{"compound": "NaLi5P2", "space_group": "P3m1", "system": "(0001) in-plane biaxial strain of +2%", "method": "GW (G₀W₀@PBE)", "computed minimum direct band gap [eV]": 2.614}
{"compound": "CdZnIn4O8", "space_group": "F-43m", "method": "PBEsol", "bulk modulus [GPa]": 144}
{"compound": "TaSbO5", "space_group": "Amm2", "method": "PBE", "orientationally averaged effective hole mass (harmonic average) [m_0]": 2.057}
{"compound": "tetragonal barium metatitanate", "space_group": "P4mm", "method": "B3PW91", "computed energy gap [eV]": 3.48, "experimental value": "band gap = 3.4 eV"}
{"compound": "Ta3AlC2 MAX phase", "method": "PET-OMAD-S (machine-learned potential)", "volume per atom [Å^3/atom]": 13.1, "experimental value": "volume = 13.18 Å³/atom (293 K, diffraction)"}
{"compound": "SnOS", "space_group": "P213", "system": "ε_[110] = +3%, uniaxial", "method": "PBE", "strain energy [meV/atom]": 1.524, "applied uniaxial stress (σ > 0 for tension) [GPa]": 0.929}
{"compound": "HoFe2Sn2", "space_group": "I4/mmm", "method": "PBEsol", "net spin moment [μ_B/atom]": 1.68}
{"compound": "CdHgS2", "space_group": "R3m", "system": "(0001) in-plane biaxial strain of -2.4%", "method": "r2SCAN", "ε_⊥ (normal to the (0001) plane) [%]": 2.305}
{"compound": "TaRuCo2", "space_group": "P4/mmm", "system": "strained +4.5% in shear between [001] and [110]", "method": "PBEsol", "D(E) averaged from about 0.2 eV below to about 0.2 eV above E_F [states/eV per atom]": 1.083, "Fermi velocity averaged over the Fermi surface [10⁵ m/s]": 3.096}
{"compound": "B2Nb2SO7", "space_group": "Cm", "system": "(010) in-plane biaxial strain of -1%", "method": "PET-OMat-S (machine-learned potential)", "volume per atom [Å^3/atom]": 10.3}
{"compound": "SnSi3", "space_group": "P3m1", "system": "pressurized to 1 GPa", "method": "r2SCAN", "volume per atom [Å^3/atom]": 23.3}
{"compound": "spinel cadmium indium oxide", "system": "(001) in-plane biaxial strain of +1.6%", "method": "SevenNet-l3i5 (machine-learned potential)", "volume per atom [Å^3/atom]": 14.6, "experimental value": "unstrained CdIn2O4 (Fd-3m): volume = 13.75 Å³/atom (diffraction)"}